Q: What does PBEsol give for GaCoMg [I4mm]?
A: The atomic volume is 14.2 A^3/atom.

Task: estimate the r2SCAN result for PtNiRh₄La₂B₂ [I4/mmm].
Answer: atomic volume 15.3 A^3/atom

Q: What does r²SCAN+SOC give for ZnAuNiY [R3m]?
A: The atomic volume is 18.3 A^3/atom.

Task: estimate the PET-OMat-S (machine-learned potential) result for PdTa [P4/nmm] ((001)-plane biaxial strain: +3%).
Answer: atomic volume 17.2 A^3/atom

Q: What does MACE-MPA-0+D3(BJ) (machine-learned potential) give for TiNa₂K₂Te₄ [C222]?
A: The atomic volume is 36.8 A^3/atom.

Q: What does HSE06 give for AgCuTl2S4 [I-42m]?
A: The atomic volume is 23.9 A^3/atom.

Q: What does r²SCAN+rVV10 give for SrIn₂F₄ [I4/mmm]?
A: The atomic volume is 17.9 A^3/atom.

Task: estimate the r2SCAN result for TlAsTe₂ [R3m].
Answer: atomic volume 31.3 A^3/atom

Q: What does HSEsol give for VSb₂ (vanadium diantimonide) [I4/mcm]?
A: The atomic volume is 19.0 A^3/atom.
In experiments on it, the volume is 20.18 Å³/atom (293 K, diffraction).

Q: What does SevenNet-l3i5 (machine-learned potential) give for IrCsO₂ [R3̄m]?
A: The atomic volume is 15.5 A^3/atom.

Task: estimate the LDA result for 4H-silicon carbide ((0001)-plane biaxial strain: -2.4%).
Answer: atomic volume 9.8 A^3/atom
In experiments on unstrained SiC (R3m), the volume is 10.34 Å³/atom (diffraction).

Task: estimate the PET-OMat-S+D3(BJ) (machine-learned potential) result for marcasite-type RuAs2 [Pnnm] (+2% uniaxial strain along [001]).
Answer: atomic volume 16.9 A^3/atom
In experiments on unstrained RuAs2 (Pnnm), the volume is 16.61 Å³/atom (diffraction).

Task: estimate the PBEsol result for Hg3MgSe4 [R3m].
Answer: atomic volume 28.2 A^3/atom

Task: estimate the PET-OMat-S (machine-learned potential) result for AgCuSr₂P₂ [P6̄m2].
Answer: atomic volume 22.5 A^3/atom

Task: estimate the HSE06 result for Rb2LuGaBrCl5 [P1].
Answer: atomic volume 33.2 A^3/atom

Q: What does LDA give for Sc4PSe3 [Pm-3m]?
A: The atomic volume is 18.8 A^3/atom.

Task: estimate the rSCAN result for Na2TeBr6 [Fm-3m].
Answer: atomic volume 33.3 A^3/atom

Q: What does PET-OMat-S (machine-learned potential) give for hexagonal zinc sulfide (under uniaxial strain of +0.75% in the [11̄00] direction)?
A: The atomic volume is 20.3 A^3/atom.
In the lab, unstrained ZnS (P63mc) shows a volume of 19.81 Å³/atom (diffraction).

Q: What does PET-OMat-S (machine-learned potential) give for HfW2Si6 [C222]?
A: The atomic volume is 14.4 A^3/atom.

Q: What does r²SCAN50 give for Ca₃NSb [P6₃/mmc]?
A: The atomic volume is 24.1 A^3/atom.
Experiment gives Ca3NSb (Pm-3m) a volume of 22.87 Å³/atom (diffraction).

Task: estimate the MS1 result for hexagonal lanthanum oxide (under uniaxial strain of +1.5% in the [112̄0] direction).
Answer: atomic volume 16.5 A^3/atom
Measurements on unstrained La2O3 (Ia-3) find a volume of 18.62 Å³/atom (diffraction).

Task: estimate the PBEsol result for BaTa₂O₆ (barium metatantalate) [Pbam].
Answer: atomic volume 13.7 A^3/atom

Task: estimate the HSE06 result for AuPt₂Mo [P4/mmm].
Answer: atomic volume 15.7 A^3/atom

Q: What does HSE06+D3(BJ) give for InBi₃S₆ [R3m]?
A: The atomic volume is 23.9 A^3/atom.